Computed values

At the HSEsol level, the cobalt scandium oxide CoSc₂O (space group R3̄m, No. 166) (under uniaxial strain of -2% in the [0001] direction) shows a volume per atom of 13 Å3/atom. According to WC, cubic TiS₂ (space group Fd3̄m, No. 227) (under uniaxial strain of -2.4% in the [001] direction) has a volume per atom of 18 Å3/atom. When unstrained TiS2 (C2/m) is measured, the volume is 39.12 Å³/atom (diffraction). At the PET-MAD-S 1.6 (machine-learned potential) level, K₂CAs₂ (space group I4/mmm, No. 139) shows a volume per atom of 43 Å3/atom. At the PBEsol level, intermetallic CrRePt₆ (space group P4/mmm, No. 123) shows a volume per atom of 15 Å3/atom. According to r²SCAN, B6NP5 (space group Pmm2) has a volume per atom of 11 Å3/atom. At the PBEsol level, NbLi₃S₃Se (space group R3m, No. 160) shows a volume per atom of 28 Å3/atom. At the PET-MAD-S 1.6+D3(BJ) (machine-learned potential) level, the cesium silver zirconium selenide Cs₂Ag₂ZrSe₄ (space group P1, No. 1) shows a volume per atom of 31 Å3/atom. At the r2SCAN-L level, intermetallic TaW₂ (space group Fd3̄m, No. 227) shows a volume per atom of 17 Å3/atom. According to r²SCAN, CeIr3 (space group R-3m) (+0.8% uniaxial strain along [11-20]) has a volume per atom of 18 Å3/atom. Experiment gives unstrained CeIr3 (R-3m) a volume of 17.65 Å³/atom (diffraction). According to PBE0, Mg5BeNiS8 (space group Immm) has a volume per atom of 17 Å3/atom. At the r2SCAN+D3(BJ) level, Ti₃C₂As (space group P6₃/mmc, No. 194) (-3% biaxial strain parallel to (101̄0)) shows a volume per atom of 12 Å3/atom. At the r²SCAN level, Ta3Ir4Ag (space group P4/mmm) shows a volume per atom of 16 Å3/atom. At the HISS level, Ni2In-type NiMnSi (at 6 GPa) (remark: doubtful) shows a volume per atom of 12 Å3/atom. At the SCAN+rVV10 level, Sn3S4Te2 (space group P3m1) shows a volume per atom of 25 Å3/atom. According to PBEsol, La₂YbO₄I (space group P4/mmm, No. 123) (+2% biaxial strain parallel to (001)) has a volume per atom of 19 Å3/atom. According to r²SCAN, the yttrium tantalum bismuth oxide YTaBi₂O₈ (space group Cmm2, No. 35) has a volume per atom of 14 Å3/atom. According to PBEsol, MgHg2Zn2Te5 (space group R3m) (R3m order with 29% unlike pairs) has a volume per atom of 32 Å3/atom. According to PBEsol, ZnCdSSe (space group R3m, No. 160) has a volume per atom of 24 Å3/atom. At the EAM (force field) level, W2CoPd4Cu (space group P4/mmm) shows a volume per atom of 15 Å3/atom. At the SevenNet-l3i5 (machine-learned potential) level, intermetallic Sr₃Mg₄Y (space group P4/mmm, No. 123) shows a volume per atom of 34 Å3/atom. According to PBEsol, the potassium silver copper telluride K₂AgCuTe₂ (space group P6̄m2, No. 187) has a volume per atom of 30 Å3/atom. According to PBEsol, the magnesium zinc sulfide Mg₂Zn₅S₇ (space group R3m, No. 160) has a volume per atom of 20 Å3/atom. At the PET-MAD-S 1.6 (machine-learned potential) level, CsPbBr3 (space group P4/mbm) (-3% uniaxial strain along [001]) shows a volume per atom of 40 Å3/atom. Measurements on unstrained CsPbBr3 (Pnma) find a volume of 39.66 Å³/atom (293 K, diffraction). At the r²SCAN level, elpasolite SmNaCs₂Cl₆ (at 4 GPa) shows a volume per atom of 28 Å3/atom. At the HSEsol+SOC level, the molybdenum tungsten silicide Mo₃W₃Si₂ (space group R32, No. 155) (+2% biaxial strain parallel to (0001)) shows a volume per atom of 15 Å3/atom. According to PET-OMat-S (machine-learned potential), intermetallic Sr₂Pd₂Al (space group Fdd2, No. 43) has a volume per atom of 25 Å3/atom. Experimentally, it has a volume of 24.52 Å³/atom (293 K, diffraction). At the PBEsol level, EuHCl (space group P4/nmm, No. 129) (under uniaxial strain of -1% in the [110] direction) shows a volume per atom of 17 Å3/atom. At the r²SCAN level, the magnesium scandium oxide Mg₂Sc₆O (space group Fm3̄m, No. 225) (-4.5% biaxial strain parallel to (110)) shows a volume per atom of 20 Å3/atom. At the r²SCAN level, MgZr3N4 (space group Pm-3m) shows a volume per atom of 12 Å3/atom. According to PET-OMAD-S (machine-learned potential), Cs₂GeClBr₃ (space group Immm, No. 71) (-2% biaxial strain parallel to (001)) has a volume per atom of 35 Å3/atom. At the SevenNet-0 (machine-learned potential) level, ScSiO (space group R3̄m, No. 166) shows a volume per atom of 15 Å3/atom. According to r2SCAN+rVV10, Y2Fe2In (space group Cmmm) has a volume per atom of 20 Å3/atom.